How well do first-principles methods describe Bi6O7Cl3F (Pnma)?

Volume
- calculated, r²SCAN: 17.81 Å³/atom
- lab: 17.76 Å³/atom (diffraction)

Density
- calculated, r²SCAN: 8.18 g/cm³
- lab: 8.27 g/cm³ (single crystal)